Simulation summary

Crystal & Symmetry & System & expt. & Theory & Volume [Å³/atom] \\
\hline
O3 Sr1 Ti1 & Imma & - & O3 Sr1 Ti1 (Pm-3m): volume 11.91 Å³/atom (diffraction) & PET-OMAD-S+D3(BJ) (machine-learned potential) & 11.5 \\
TiTaNb6 & Amm2 & - & - & hybrid DFT (HSE06) & 17.8 \\
Cd1 Se3 Te1 Zn3 & Cm & +1.5% uniaxial strain along [001] & - & Stillinger-Weber (force field) & 25.5 \\
As2 Ca1 & P2$_1$/m & - & - & HISS & 23.1 \\
Cs1 K1 Li4 Rb2 Te4 & I4mm & - & - & DFT (r2SCAN) & 32.8 \\
Ir1 Sr1 Zn2 & R3m & -3% biaxial strain in the (0001) plane & - & DFT (r2SCAN) & 21.2 \\
alpha-CuGaO$_2$ & - & - & volume 11.32 Å³/atom (diffraction) & MACE-MPA-0 (machine-learned potential) & 11.5 \\
Ge1 Li1 Rh1 Zr1 & F$\bar{4}$3m & - & - & MS1 & 14.9 \\
Ca2 O7 Zn5 & R3m & - & - & DFT (r2SCAN) & 13.3 \\
Li1 Ni1 Sc1 Si1 & F$\bar{4}$3m & +2.4% biaxial strain in the (001) plane & - & hybrid DFT (HSE06) & 13.5 \\
Al1 B1 N2 & P$\bar{4}$m2 & at 2.5 GPa & - & DFT (r2SCAN) & 8.0 \\
In1 Sn1 & P4/mmm & -1% uniaxial strain along [100] & - & SevenNet-0 (machine-learned potential) & 27.7 \\
Au1 In4 Sb5 & Imm2 & - & - & DFT (r2SCAN) & 33.9 \\
Al6 Co3 Ni1 Ti2 & I4mm & - & - & DFT (r2SCAN) & 12.9 \\
Ge3 Pt1 Y1 & I4mm & - & - & DFT-LDA & 18.7 \\
Cs4BeBi2 & R-3m & - & - & DFT (PBEsol) & 50.4 \\
Ca6 O2 Se3 & C2/m & -0.5% biaxial strain in the (001) plane & - & PET-MAD-S 1.6 (machine-learned potential) & 22.4 \\
NaHSe & R3m & - & - & DFT (r2SCAN) & 19.2 \\
Ga2 S2 Se1 Te1 Tl2 & Pm & - & - & DFT (PBEsol) & 24.6 \\
Al1 As2 Ga3 In1 Sb3 & Cm & at 1.5 GPa & - & PET-MAD-S 1.6 (machine-learned potential) & 26.7 \\
O12 P1 Y6 & R$\bar{3}$ & - & - & DFT (r2SCAN) & 12.9 \\
Mg3STe2 & P-3m1 & - & - & MS-B86bl & 23.6 \\
Pt4 Si1 Sn3 Ti4 & P$\bar{4}$3m & - & - & DFT-LDA & 18.3 \\
Pb1 Te1 & P6$_3$/mmc & -2.4% biaxial strain in the (11-20) plane & unstrained Pb1 Te1 (Fm-3m): volume 33.60 Å³/atom (diffraction) & revTPSS & 34.1 \\